hybrid DFT (HSE06) predicts that Pb$_3$CdSn$_2$Te$_6$ in No. 6 has a DOS near E$_F$ (about ±0.4 eV) of 0.052 states/eV per atom.

DFT (r2SCAN) gives a substitutional Mg impurity at the Mn site in Hf$_2$Mn$_3$Fe in No. 166 (1 in 12) (remark: doubtful) a ΔE$_{sub}$ of 0.46 eV.

HSE06+D3(BJ) predicts that a substitutional Sc impurity at the Ti site in TiS$_3$ (titanium trisulfide) in No. 11 (1 in 8) has a computed largest spacing between adjacent energy levels near the Fermi level of 1.068 eV and a computed energy gap between occupied and unoccupied states of 0.000 eV. Measurements on undoped TiS3 (P21/m) find a band gap of 0.9 eV (77 K, photocurrent spectroscopy).

MACE-MPA-0 (machine-learned potential) predicts that a neutral missing Sc atom (next to 6 Ag, 2 Cu and 6 Sc) in Sc$_6$Ag$_5$Cu in No. 71 (24-atom cell, from the pure elements) has a formation energy E$_f$ of 1.48 eV.

DFT (r2SCAN) gives a substitutional Fe impurity at the Ti site (site 2 of 2) in La$_4$Ti$_3$O$_{12}$ in No. 148 (1 in 6) an a-axis lattice constant of 5.545 angstrom, a c-axis length of 26.22 angstrom, an average distance from the dopant site to its 6 nearest neighbors of 1.960 angstrom and a volume change per atom of -0.597 %.

DFT (r2SCAN) predicts that the (001) surface plane of Ba$_2$SnBi$_2$ in No. 71 (15.3 Å film) has an average nearest-neighbor distance of 3.387 angstrom, a film thickness measured between the outermost atomic centers of 14.28 angstrom and a closest atom–atom distance of 3.184 angstrom.

PBEsol+DMFT gives the (010) surface of Ru3CoNi2 in Cm (3.9 Å film) a maximum long-time d-shell magnetic moment in the paramagnetic phase of 1.316 Bohr magnetons, a max. d-shell μ$_{inst}$ of 1.802 Bohr magnetons and a mass enhancement m*/m of 2.114.

hybrid DFT (HSE06) predicts that Sb substituting for Si (site 1 of 3) in TiCo6Si6 in P-31m (1 in 18) (remark: doubtful: the cells may be in different spin or electronic states, so their differences needn't come from the stated change) has a degree of spin polarisation around E$_F$ of -3.60 % and a net spin magnetisation per cell of 2.739 Bohr magnetons.

DFT (PBEsol) predicts that the (101) surface plane of Nb$_4$CoAs in No. 124 (5.9 Å film) has a WF of 4.04 eV.

SOGGA gives Mg$_2$Y$_3$Au$_3$In in No. 8 a DOS near E$_F$ (about ±0.4 eV) of 0.664 states/eV per atom.

rVV10 gives a substitutional I impurity at the Se site (site 2 of 2) in Pt$_3$Se$_4$ in No. 166 (1 in 16) a ΔE$_{sub}$ of 0.06 eV.

DFT (PBEsol) predicts that the (110) surface plane of La$_2$YCu$_3$O$_6$ in No. 12 (3.6 Å film) has a computed bandgap of 1.82 eV.

r2SCAN+rVV10 gives the (001) surface plane of HfGa2-type TiAl$_2$ (12.1 Å film) a computed bandgap of 0.00 eV.

DFT (PBEsol) gives a neutral missing Sr atom in SrRuCoAs$_2$ in No. 119 (25-atom cell, from the pure elements) a formation energy E$_f$ of 2.63 eV.

PET-OMat-S (machine-learned potential) gives a substitutional Na impurity at the Ge site in MnGaGe in No. 129 (1 in 8) a ΔE$_{sub}$ of 1.84 eV.

DFT (r2SCAN) gives the (001) surface plane of Au$_2$CuSn$_4$ in No. 12 (11.7 Å film) a WF of 4.38 eV.

DFT (PBEsol) gives a neutral Ru antisite on the Pd site (5-fold site) in La$_2$Pd$_3$RuGe$_4$ in No. 115 (30-atom cell) a DOS near E$_F$ (about ±0.4 eV) of 0.535 states/eV per atom.

SevenNet-0 (machine-learned potential) gives In5N2PAs2 in Imm2 a lowest zone-centre optic mode frequency (negative when imaginary) of 41.45 cm⁻¹.

DFT (r2SCAN) predicts that the (100) surface plane of Ge$_2$C in No. 119 (5.2 Å film) has a WF of 5.18 eV.

r2SCAN+SOC predicts that a neutral missing H atom in Ca$_5$Sn$_3$H in No. 69 (36-atom cell, from the pure elements) (remark: doubtful: it includes the strain energy of another functional's geometry) has a formation energy E$_f$ of 0.88 eV.

rev-vdW-DF2 gives MoW3O12 in Cm an excess enthalpy over a mechanical mixture of P21/m MoO$_3$ and P21/m WO$_3$ of 1.339 meV atom⁻¹.

DFT (PBEsol) gives the (010) surface of MnTiVS4 in Cm (6.5 Å film) (remark: doubtful) a surface energy σ of 0.90 J/m^2.

r2SCAN+rVV10 predicts that the neutral O interstitial in KMnF$_4$ (potassium tetrafluoromanganate(III)) in No. 14 (24-atom cell) has a computed largest spacing between adjacent energy levels near the Fermi level of 1.440 eV and a computed energy gap between occupied and unoccupied states of 1.440 eV.

PET-OMat-S (machine-learned potential) predicts that Nb$_2$Cr$_6$Sn in No. 71 has a ΔE$_f$ of 0.12 eV/atom.

DFT (LDA) predicts that the (100) surface of Au4GaSnSb2 in I4/mmm (5.6 Å film) (remark: doubtful: it includes the strain energy of another functional's geometry) has a surface energy σ of 0.73 J/m^2.

DFT (PBEsol) gives the (100) surface plane of HfCo$_4$As$_2$ in No. 136 (7.0 Å film) an average nearest-neighbor distance of 2.382 angstrom, a film thickness measured between the outermost atomic centers of 6.666 angstrom and a closest atom–atom distance of 2.316 angstrom.

hybrid DFT (HSE06) predicts that the (0001) surface plane of Pd$_3$NiSb$_8$ in No. 148 (7.4 Å film) (remark: doubtful: it includes the strain energy of another functional's geometry) has a surface energy σ of 0.95 J/m^2.

HISS gives a 2D slab of YInI$_6$ in No. 5 (3 layers) a computed bandgap of 2.97 eV.

r2SCAN+D3(BJ) gives a substitutional Ta impurity at the Nb site (4-fold site) in Nb$_2$W$_2$S$_5$Te$_3$ in No. 6 (1 in 4) a ΔE$_{sub}$ of 0.09 eV.

DFT (PBEsol) predicts that a substitutional Ag impurity at the Ti site in C11b Ti$_2$Pd (1 in 18) has a DOS near E$_F$ (about ±0.4 eV) of 0.901 states/eV per atom.

GAM gives the (101) surface of Nb5Mo4Ru in P4/mmm (12.5 Å film) (remark: doubtful: it includes the strain energy of another functional's geometry) a surface energy σ of 3.64 J/m^2.

r2SCAN+SOC gives Hf$_2$PdSi$_2$ in No. 71 a DOS near E$_F$ (about ±0.4 eV) of 0.494 states/eV per atom.